hexagonal NiSe (space group P63/mmc) | r2SCAN | average volume per atom 15.2 Å^3/atom; vs experiment: volume = 15.51 Å³/atom (diffraction)
WGeSi (space group Fdd2) | PBEsol | B0 209 GPa